With HSE06, we obtain for sodium bismuth disulfide (P-6m2) (lattice fixed to that of InBiS2) a theoretical smallest direct gap of 1.923 eV. As measured, NaBiS2 (alloy, Fm-3m) has a band gap of 1.4 eV (nanostructure, optical absorption).
With PBEsol, we obtain for Al8C4S3O (R3m) (+1% biaxial strain in the (0001) plane) a theoretical smallest direct gap of 0.311 eV.
Calculations on scandium(III) nitride (P63mc) (lattice fixed to that of InN) with LAK yield a theoretical smallest direct gap of 3.395 eV. In experiments on unstrained ScN (rock-salt, Fm-3m), the smallest direct gap is 2.1 eV.
With PBE, we obtain for ordered AlAs0.5Sb0.5 (R3m) (-0.75% (0001) biaxial strain) a theoretical smallest direct gap of 0.395 eV.
With HSE06@PBE, we obtain for InGaAlN3 (P3m1) (uniaxial [11-20] strain of +3.6%) a theoretical smallest direct gap of 1.782 eV.
With PBEsol, we obtain for SnGeSi2O8 (Pmmm) (under uniaxial strain of +2.4% in the [010] direction, other dimensions fixed) a theoretical smallest direct gap of 2.091 eV.
Calculations on ordered Ga0.5Al0.5N (R3m) (lattice fixed to that of InAlN2) with GW (G₀W₀@PBEsol) yield a theoretical smallest direct gap of 2.361 eV.
With PBE0@PBE, we obtain for MgSn3O4 (Cm) (uniaxial [001] strain of +2.4%) a theoretical smallest direct gap of 2.753 eV.
With HSE06@PBE, we obtain for InGaAl2O6 (R3) (uniaxial [0001] strain of -0.8%) a theoretical smallest direct gap of 4.774 eV.
With HSE06@PBE, we obtain for Ga5AlN6 (Cm) (+2.4% (001) biaxial strain) a theoretical smallest direct gap of 2.942 eV.
With RPBE, we obtain for bridgmanite (magnesium metasilicate) a theoretical smallest direct gap of 6.424 eV. Experiment gives MgSiO3 (enstatite, Pbca) a band gap of 8.8 eV (300 K, normal-incidence specular reflectance).
Calculations on Cu2InGaO4 (P-3m1) (+2.4% biaxial strain in the (0001) plane) with HSE06 yield a theoretical smallest direct gap of 2.641 eV.